compound  space group  system  lab value  theory  remark  result
Mg₄CdZnO₆  #10  -  -  DFT (PBEsol)  -  frequency of the lowest Γ-point optical mode (negative values denote imaginary frequencies) 109.0 1/cm; orientationally averaged electronic relative permittivity ε_r,∞ 3.935; directionally averaged long-wavelength refractive index 1.984
EuSb2Nb2O9  Cmc21  -  -  PBE+U  -  highest spin moment of any atom 6.690 μB
FePS₃  #12  -  ordered moment = 4.52 μB (monoclinic layered, single crystal, for Fe, 2 K, single-crystal neutron diffraction)  r2SCAN+rVV10  not the ground state  highest spin moment of any atom 3.387 μB
MnMoN₂  #187  at 12 GPa  -  DFT (PBEsol)  -  volumetric change -3.314 %